DFT results

Q: What does LDA give for B2Fe (Pmmn)?
A: The average volume per atom is 7.3 Å3/atom.
Experiment gives B2Fe (P6/mmm) a volume of 8.12 Å³/atom (diffraction).

Q: What does PBEsol+D3(BJ) give for CuP2Te2Tl3 (P-4m2) (remark: doubtful: it includes the strain energy of another functional's geometry)?
A: The enthalpy of formation is 0.15 eV atom⁻¹.

Q: What does HSE06 give for CuIrNi (I4mm) (under 10 GPa pressure)?
A: The D(E) averaged from about 0.2 eV below to about 0.2 eV above EF is 0.690 states/eV per atom and the Fermi velocity averaged over the Fermi surface is 4.043 10⁵ m/s.

Q: What does PET-OMAD-S (machine-learned potential) give for BiCaZn (I4/mmm)?
A: The compression modulus is 42 GPa.